Computed values

crystal, symmetry, system, method, remark, result, lab value
CaLaAu2As2, P-3m1, -, r2SCAN-L, -, mean atomic volume 23 Å³ per atom, -
hexagonal Mg6InSn, P-6m2, -, PBEsol, -, C33 78.48 GPa; C44 11.30 GPa; Hill-averaged Poisson ratio 0.321; longitudinal sound speed in the polycrystalline material 4.343 km/s; S-wave velocity of the polycrystalline material 2.228 km/s; Debye temperature derived from elastic moduli 264.9 K, -
RuPd2NiGe2, P-4m2, "+1.5% uniaxial strain along [001], other dimensions held", HISS, -, calculated bandgap energy 0.0 eV, -
monoclinic BaHfAs2O8, C2/m, -, r2SCAN+D3(BJ)-ATM, without LO-TO splitting, highest-frequency Γ mode without LO–TO splitting 961 cm^-1, -
Al4NP2As, Cm, on the lattice of Ga4NP2As, GFN1-xTB (tight binding), -, lowest optical-branch frequency at the BZ center (negative for an imaginary mode) 75.75 cm^-1, -
orthorhombic ZrTiN2, Pmma, -, PBEsol, -, mean density of states in a window of roughly ±0.2 eV centred on E_F 0.330 states/eV per atom, -
trigonal Sn4Ge7Si, P3m1, -, MS2, -, mean density of states in a window of roughly ±0.4 eV centred on E_F 0.152 states/eV per atom, -
Sr2La2Ag2SeS5, Cm, -, PET-OMAD-S (machine-learned potential), -, enthalpy of formation -1.6 eV per atom, -
rhombohedral MgCd2ZnTe4, R3m, -, r2SCAN, -, enthalpy of formation -0.7 eV per atom, -
rhombohedral PtS2, R-3m, -2.4% biaxial strain in the (0001) plane, MACE-MPA-0+D3(BJ) (machine-learned potential), -, elastic strain energy 13.15 meV/atom; avg. in-plane stress (+ = tension) -4.320 GPa, -
rutile GeO2, -, +2.4% uniaxial strain along [110], PET-OMAD-S+D3(BJ) (machine-learned potential), -, mean atomic volume 9 Å³ per atom, unstrained GeO2 (P42/mnm): volume = 9.26 Å³/atom (diffraction)
β-WB, Cmcm, -1.2% uniaxial strain along [010], r2SCAN, -, mean density of states in a window of roughly ±0.2 eV centred on E_F 0.363 states/eV per atom; ⟨v_F⟩ 7.130 10⁵ m/s; elastic strain energy 1.946 meV/atom; uniaxial stress (tension positive) -5.230 GPa, -
orthorhombic TiW2NbSi4, Pmm2, -, PET-OMat-S (machine-learned potential), -, bulk modulus B_0 169 GPa, -
tetragonal TaPtNi2, I4/mmm, -, MACE-MPA-0 (machine-learned potential), -, enthalpy of formation -0.5 eV per atom, -
tetragonal Hf5Ag, P4/mmm, -, r2SCAN, -, enthalpy of formation 0.0 eV per atom, -
rhombohedral Y5AlSb6, R3, -, PBEsol, -, mean density of states in a window of roughly ±0.4 eV centred on E_F 0.217 states/eV per atom, -
cubic MgZrIrCo, F-43m, +3% biaxial strain in the (110) plane, HSE06, without LO-TO splitting, highest-frequency Γ mode without LO–TO splitting 318 cm^-1, -
tetragonal CuCd2GaSe4, I-4, "-3.6% biaxial strain in the (110) plane, other dimensions held", DD-r2SCANH, -, calculated bandgap energy 1.5 eV, -
tetragonal K2CdSnS4, I-42m, at 6 GPa, r2SCAN, -, unit cell dimension a 7.340 angstrom; c 6.539 angstrom; calculated density 4.125 g/cm^3; mean distance to the closest neighbouring atom 2.591 angstrom; minimum first-shell distance around Sn 2.397 angstrom; longest Sn–X distance (X = first-shell neighbor) 2.397 angstrom, K2CdSnS4 (monoclinic) at ambient pressure: density = 3.209 g/cm³ (X-ray density)
rhombohedral BaSrS2O6, R-3, -, r2SCAN, -, "relative permittivity ε_r (electronic contribution, averaged over directions) 2.771; mean long-wavelength refractive index 1.665; linear birefringence (e-ray index minus o-ray index) -0.075", -
Zn4STe3, Pmm2, -, PBEsol, -, enthalpy of formation -0.5 eV per atom, -
MgZn2S2Te, Imm2, -1.6% uniaxial strain along [100], r2SCAN, -, elastic strain energy 1.507 meV/atom; uniaxial stress (tension positive) -1.263 GPa, -
AlBAs2, P-4m2, -, LDA, doubtful, conduction-band effective mass 0.42 mₑ, -
tetragonal CaPt2SiGe, I4mm, -, r2SCAN, -, calculated density 9.709 g/cm^3; mean distance to the closest neighbouring atom 2.595 angstrom; unit cell dimension a 4.275 angstrom; c 9.937 angstrom; average nearest-neighbor distance at the 4-coordinate Pt site 2.475 angstrom, -
orthorhombic MgPtO3, Cmcm, -, LDA, doubtful, directionally averaged hole effective mass (harmonic mean) 1.735 mₑ, -
monoclinic Sn3Ge3Se4Te2, Cm, -, r2SCAN, -, bulk modulus B_0 30 GPa, -
hexagonal AgAlO2, P63/mmc, -, mBJ, -, calculated minimum direct band gap 3.667 eV, -
monoclinic LiMnCl6, C2/m, on the lattice of LiTcCl6, rVV10, -, mean distance to the closest neighbouring atom 2.309 angstrom; average nearest-neighbor distance at the 6-coordinate Mn site 2.289 angstrom, -
monoclinic Mg3Pd6Ag2Au, C2/m, -, SevenNet-l3i5 (machine-learned potential), without LO-TO splitting, highest-frequency Γ mode without LO–TO splitting 236 cm^-1, -
trigonal Zn3ZrTi2N6, P31m, -, r2SCAN, -, mean atomic volume 11 Å³ per atom, -
TiSiO4, F-43m, +3% biaxial strain in the (001) plane, r2SCAN, -, mean atomic volume 21 Å³ per atom, -
orthorhombic OsPt5, Cmmm, -, r2SCAN, -, unit cell dimension a 3.897 angstrom; b lattice parameter 11.88 angstrom; c 3.905 angstrom; calculated density 21.42 g/cm^3; mean distance to the closest neighbouring atom 2.743 angstrom, -